Simulation summary

When foordite (tin niobate) is calculated with DFT (PBEsol), the average volume per atom is 12.9 A^3/atom. In the lab, it shows a volume of 12.87 Å³/atom (diffraction).